{"formula": "tetragonal AlCo2Ta", "sg": "P4/mmm, #123", "xc": "SevenNet-l3i5 (machine-learned potential)", "remark": "doubtful: it relaxed to a cell whose proportions differ from the given one's by over 8%; without LO-TO splitting", "highest zone-center phonon frequency [cm⁻¹]": 281}
{"formula": "cubic Pd2Si", "sg": "Fm-3m, #225", "xc": "PBE", "remark": "without LO-TO splitting", "highest zone-center phonon frequency [cm⁻¹]": 305}
{"formula": "tetradymite-type Sb2SeTe2", "experiment": "highest zone-centre phonon 168 cm⁻¹ (rhombohedral tetradymite-type, 300 K, polarised micro-Raman)", "xc": "PBE+D3(BJ)", "remark": "without LO-TO splitting", "highest zone-center phonon frequency [cm⁻¹]": 180}
{"formula": "zinc-blende CdTe", "case": "(001) in-plane biaxial strain of +2.4%", "experiment": "unstrained CdTe (F-43m): highest zone-centre phonon 141 cm⁻¹ (Raman scattering)", "xc": "PET-OMAD-S (machine-learned potential)", "remark": "without LO-TO splitting", "highest zone-center phonon frequency [cm⁻¹]": 140}
{"formula": "tetragonal HfO8Si2Zr", "sg": "I-4m2, #119", "case": "(001) in-plane biaxial strain of -3%", "experiment": "unstrained HfO8Si2Zr (alloy, I41/amd): highest zone-centre phonon 1014 cm⁻¹ (Raman spectroscopy)", "xc": "MACE-MPA-0 (machine-learned potential)", "remark": "without LO-TO splitting", "highest zone-center phonon frequency [cm⁻¹]": 1008}
{"formula": "normal spinel Ga2MgO4", "case": "at 6 GPa", "experiment": "Ga2MgO4 (alloy, Fd-3m) at ambient pressure: highest zone-centre phonon 744 cm⁻¹ (Raman)", "xc": "PBEsol", "remark": "without LO-TO splitting", "highest zone-center phonon frequency [cm⁻¹]": 709}
{"formula": "rhombohedral CdTe2Zn", "sg": "R3m, #160", "xc": "MACE-MPA-0 (machine-learned potential)", "remark": "without LO-TO splitting", "highest zone-center phonon frequency [cm⁻¹]": 158}
{"formula": "CuPt-ordered AsGa2P", "case": "(0001) in-plane biaxial strain of +1.5%", "xc": "PBE", "remark": "without LO-TO splitting", "highest zone-center phonon frequency [cm⁻¹]": 334}
{"formula": "orthorhombic I4PTl", "sg": "Cmmm, #65", "xc": "PBEsol", "remark": "without LO-TO splitting", "highest zone-center phonon frequency [cm⁻¹]": 256}
{"formula": "cubic GaLi", "sg": "Fd-3m, #227", "xc": "PBEsol", "remark": "without LO-TO splitting", "highest zone-center phonon frequency [cm⁻¹]": 369}
{"formula": "wurtzite OZn", "sg": "P6_3mc, #186", "case": "-0.5% uniaxial deformation along [0001]", "experiment": "unstrained OZn (P63mc): highest zone-centre phonon 551.7 cm⁻¹ (single crystal, 10 K, inelastic neutron scattering)", "xc": "PBE", "remark": "without LO-TO splitting", "highest zone-center phonon frequency [cm⁻¹]": 512}
{"formula": "AuGaF4", "sg": "Cmmm", "xc": "LDA", "remark": "without LO-TO splitting", "highest zone-center phonon frequency [cm⁻¹]": 572}
{"formula": "MgZnO2", "sg": "P3m1", "case": "-1.5% biaxial strain in the (0001) plane", "xc": "LDA", "remark": "without LO-TO splitting", "highest zone-center phonon frequency [cm⁻¹]": 567}
{"formula": "hexagonal MoS8W3", "sg": "P-6m2, #187", "case": "(0001) in-plane biaxial strain of -0.75%", "xc": "PBE+D3(BJ)", "remark": "without LO-TO splitting", "highest zone-center phonon frequency [cm⁻¹]": 470}
{"formula": "monoclinic PbSeTe2Zn2", "sg": "Cm, #8", "xc": "r2SCAN", "remark": "without LO-TO splitting", "highest zone-center phonon frequency [cm⁻¹]": 199}
{"formula": "tetragonal AsB3P2", "sg": "I-4m2, #119", "case": "-1% uniaxial deformation along [100]", "xc": "r2SCAN", "remark": "without LO-TO splitting", "highest zone-center phonon frequency [cm⁻¹]": 799}
{"formula": "rhombohedral Al3O6Sc", "sg": "R3, #146", "xc": "MACE-MPA-0 (machine-learned potential)", "remark": "without LO-TO splitting", "highest zone-center phonon frequency [cm⁻¹]": 704}
{"formula": "A15 Nb3Pt", "sg": "Pm-3n", "case": "at 8 GPa", "xc": "PBEsol", "remark": "without LO-TO splitting", "highest zone-center phonon frequency [cm⁻¹]": 291}
{"formula": "SbScSe2Te", "case": "ultrathin sheet", "xc": "PET-OMAD-S (machine-learned potential)", "remark": "without LO-TO splitting", "highest zone-center phonon frequency [cm⁻¹]": 256}
{"formula": "B2 AlSc", "sg": "Pm-3m, #221", "case": "(001) in-plane biaxial strain of -1.5%", "xc": "optB88-vdW", "remark": "doubtful: differences from other cells or methods may come from unequal k-meshes, smearings or other settings; without LO-TO splitting", "highest zone-center phonon frequency [cm⁻¹]": 269}
{"formula": "InGaNSb", "sg": "Pmm2", "xc": "SevenNet-0 (machine-learned potential)", "remark": "doubtful: it relaxed to a cell whose proportions differ from the given one's by over 8%; without LO-TO splitting", "highest zone-center phonon frequency [cm⁻¹]": 340}
{"formula": "Bi2Se3", "case": "ultrathin sheet, biaxial in-plane strain ε = +1%", "xc": "PET-MAD-S 1.6 (machine-learned potential)", "remark": "without LO-TO splitting", "highest zone-center phonon frequency [cm⁻¹]": 179}
{"formula": "TiTa2Nb2N5", "sg": "I4/mmm", "xc": "PET-OMAD-S (machine-learned potential)", "remark": "without LO-TO splitting", "highest zone-center phonon frequency [cm⁻¹]": 608}
{"formula": "trigonal GaInN2", "sg": "P3m1, #156", "xc": "GFN1-xTB (tight binding)", "remark": "without LO-TO splitting", "highest zone-center phonon frequency [cm⁻¹]": 490}
{"formula": "monoclinic Al2AsInP2", "sg": "Cm, #8", "xc": "PBEsol", "remark": "without LO-TO splitting", "highest zone-center phonon frequency [cm⁻¹]": 435}
{"formula": "Mg3Zn2O5", "sg": "R-3m", "xc": "rigid-ion Morse (force field)", "remark": "without LO-TO splitting", "highest zone-center phonon frequency [cm⁻¹]": 722}
{"formula": "rhombohedral Al2AsSb", "sg": "R3m, #160", "case": "(0001) in-plane biaxial strain of -1.6%", "xc": "PET-OMat-S+D3(BJ) (machine-learned potential)", "remark": "without LO-TO splitting", "highest zone-center phonon frequency [cm⁻¹]": 368}
{"formula": "cubic CdMg3O4", "sg": "Pm-3m, #221", "case": "(001) in-plane biaxial strain of +2%", "xc": "PBEsol", "remark": "without LO-TO splitting", "highest zone-center phonon frequency [cm⁻¹]": 602}
{"formula": "trigonal AsGa2Sb", "sg": "P3m1, #156", "xc": "PBE", "remark": "without LO-TO splitting", "highest zone-center phonon frequency [cm⁻¹]": 242}
{"formula": "CaF2-type NiSi2", "xc": "PBEsol", "remark": "without LO-TO splitting", "highest zone-center phonon frequency [cm⁻¹]": 330}
{"formula": "monoclinic SSe2TeZn4", "sg": "Cm, #8", "xc": "Stillinger-Weber (force field)", "remark": "without LO-TO splitting", "highest zone-center phonon frequency [cm⁻¹]": 429}
{"formula": "VNiGeSi", "sg": "Pmn21", "xc": "PET-OMat-S (machine-learned potential)", "remark": "without LO-TO splitting", "highest zone-center phonon frequency [cm⁻¹]": 335}